First-principles data

| Compound | Symmetry | Case | Theory | Remark | Result | experiment |
|---|---|---|---|---|---|---|
| AlNbC2 | R-3m | - | GGA-PBE | - | volume per atom 11 Å3/atom | - |
| α-LiAlO2 | R-3m | at 1.5 GPa | GGA-PBEsol | without LO-TO splitting | ω_max(Γ) 719 cm⁻¹ | - |
| hcp Os | - | shear strain of +1.5% between the [0001] and [1-100] directions | GGA-PBE | - | calculated bandgap energy 0.0 eV | unstrained Os (P63/mmc): band gap 0 eV (a metal, no gap) |
| TiHfCO | P4/mmm | - | r²SCAN | - | Θ_D (elastic) 598.9 K | - |
| BAl2P3 | I-4m2, tetragonal | - | GGA-PBEsol | - | calculated bandgap energy 0.7 eV | - |
| CaSr2Bi2 intermetallic | P-3m1, trigonal | - | GGA-PBEsol | - | crystal density 5.609 g/cm^3; mean nearest-neighbour distance 3.331 angstrom; length of lattice vector a 5.535 angstrom; length of lattice vector c 7.065 angstrom; mean Sr-site bond distance (CN = 4) 3.329 angstrom | - |
| Pt | Fm-3m, cubic | under 1.5 GPa | GGA-PBE | - | volume per atom 15 Å3/atom | Pt (Fm-3m) at ambient pressure: volume 15.09 Å³/atom (diffraction) |
| B2AsSb | R3m, rhombohedral | (11-20) biaxial strain, ε = +1.5% | PET-MAD-S 1.6 (machine-learned potential) | - | Tr(κ_L)/3 at 300 K 239.4 W/m-K; phonon thermal conductivity κ_ph in the plane normal to c at 300 K 285.9 W/m-K; lattice thermal conductivity parallel to c (300 K) 146.4 W/m-K; κ_l,avg (300 K, no isotope scattering) 298.2 W/m-K | - |
| ordered ZnS0.5Te0.5 | R3m, rhombohedral | - | GGA-PBEsol | - | elastic stiffness constant C33 115.5 GPa; elastic stiffness constant C44 23.20 GPa; Voigt-Reuss-Hill Poisson ratio ν_VRH 0.303; longitudinal wave speed c_L in a polycrystal 4.324 km s⁻¹; S-wave velocity of the polycrystalline material 2.300 km s⁻¹; Θ_D (elastic) 267.3 K | - |
| β-cristobalite SiO2 | I-42d | - | GGA-PBEsol | - | length of lattice vector a 5.001 angstrom; length of lattice vector c 7.353 angstrom; crystal density 2.170 g/cm^3; mean nearest-neighbour distance 1.621 angstrom | a = 5.07, c = 7.17 Å (β-cristobalite); SiO2 (hexagonal): density 2650 kg/m³ (298 K) |
| cubic LaH2 | - | (001) biaxial strain, ε = -0.5% | GGA-PBEsol | - | in-plane ρλ product 16.60 10⁻¹⁶ Ω m²; product of resistivity and electron mean free path along the c direction 16.98 10⁻¹⁶ Ω m²; strain-induced change in total energy 0.193 meV atom⁻¹; direction-averaged in-plane stress σ_ip (positive for tension) -0.426 GPa | - |
| rock-salt CaSe | - | uniaxial strain ε = +2.25% along [001] | MACE-MPA-0+D3(BJ) (machine-learned potential) | - | volume per atom 26 Å3/atom | - |
| GaAlN2 | R3m | - | r²SCAN | - | m_e* 0.24 m₀ | - |
| TaPt2Al | P4/mmm | - | MACE-MPA-0 (machine-learned potential) | - | frequency of the lowest Γ-point optical mode (negative values denote imaginary frequencies) 75.63 cm⁻¹ | - |
| rutile OsO2 | - | - | r²SCAN | doubtful | electronic DOS in a window of about ±0.2 eV centered on the Fermi energy 0.370 states/eV per atom | - |
| TiWCo6 intermetallic | P-6m2, hexagonal | - | SevenNet-l3i5 (machine-learned potential) | - | elastic stiffness constant C44 63.96 GPa; Voigt-Reuss-Hill Poisson ratio ν_VRH 0.355; longitudinal wave speed c_L in a polycrystal 5.619 km s⁻¹; S-wave velocity of the polycrystalline material 2.662 km s⁻¹; Θ_D (elastic) 393.6 K | - |
| hcp Hf | P63/mmc | at 4.5 GPa | GGA-PBEsol | - | bulk modulus K 130 GPa | Hf (hcp, P63/mmc) at ambient pressure: bulk modulus 109 GPa |
| face-centered cubic Ag | - | shear strain of +4.5% between the [001] and [110] directions | GGA-PBEsol | - | electron-phonon coupling parameter 0.123; electron mean free path at 300 K 52.45 nm | unstrained Ag (Fm-3m): electron–phonon coupling constant 0.1 (point-contact (transport-like) lambda, free-electron model, point-contact spectroscopy) |
| WC-type MoP | - | uniaxial [0001] strain of +1.6%, laterally clamped | GGA-PBEsol | - | phonon contribution to the basal-plane electrical resistivity at 300 K 12.33 μΩ cm; c-axis ρ_e-ph at 300 K 8.921 μΩ cm; electron-phonon coupling parameter 0.278; electron mean free path at 300 K 10.61 nm | - |
| diamond (C) | - | (001) biaxial strain, ε = -0.8% | revPBE | - | m_e* 0.40 m₀ | unstrained C (diamond, Fd-3m): electron mass 0.386 m_e (single crystal, conductivity, time-resolved cyclotron resonance) |
| ordered In0.5Al0.5N | P3m1, trigonal | - | GLLB-SC | - | hole effective mass m_h* harmonically averaged over directions 0.551 m₀ | - |
| Ti3BPb | Pm-3m, cubic | - | LDA | - | volume per atom 15 Å3/atom | - |
| TiLi2Al intermetallic | Fm-3m, cubic | - | MACE-MPA-0 (machine-learned potential) | - | bulk modulus K 53 GPa | - |
| AlB2N2P | P3m1, trigonal | (0001) biaxial strain, ε = -3% | MACE-MPA-0 (machine-learned potential) | - | volume per atom 9 Å3/atom | - |
| Li2O | Fm-3m | +1% biaxial strain in the (001) plane | rigid-ion Morse (force field) | - | volume per atom 8 Å3/atom | unstrained Li2O (Fm-3m): volume 8.18 Å³/atom (diffraction) |
| LiPtAl2 intermetallic | Fm-3m, cubic | - | LDA | - | volume per atom 13 Å3/atom | volume 13.44 Å³/atom (diffraction) |
| TaW2CN2 | P-6m2, hexagonal | - | GGA-PBEsol | - | electron-phonon resistivity at 300 K 15 μΩ cm | - |
| zinc-blende ZnO | - | (001) biaxial strain, ε = +0.75% | PET-MAD-S 1.6+D3(BJ) (machine-learned potential) | - | volume per atom 12 Å3/atom | unstrained ZnO (P63mc): volume 11.90 Å³/atom (293 K, diffraction) |
| CaAl2Si2-type BaCd2As2 | - | - | GGA-PBEsol | - | crystal density 6.363 g/cm^3; mean nearest-neighbour distance 2.838 angstrom; length of lattice vector a 4.503 angstrom; length of lattice vector c 7.608 angstrom; mean As-site bond distance (CN = 4) 2.749 angstrom | a = 4.516 Å (powder, Guinier X-ray diffraction) |
| B1 HfN | - | (110) biaxial strain, ε = -3.6% | PET-OMAD-S (machine-learned potential) | - | strain-induced change in total energy 49.60 meV atom⁻¹; direction-averaged in-plane stress σ_ip (positive for tension) -20.42 GPa | - |
| rock-salt BaTe | - | (001) biaxial strain, ε = -2% | WC | - | hole effective mass m_h* harmonically averaged over directions 0.333 m₀ | - |
| AgAl4 intermetallic | I4/mmm, tetragonal | in the CuAl4 lattice | r²SCAN | doubtful | c-axis Drude plasma frequency 6.995 eV; product of resistivity and electron mean free path along the c direction 11.30 10⁻¹⁶ Ω m² | - |